OII-hafnium oxide
functional: r2SCAN meta-GGA
mean atomic volume: 9.9 Å³ per atom
experiment: HfO2 (P21/c): volume = 11.53 Å³/atom (diffraction)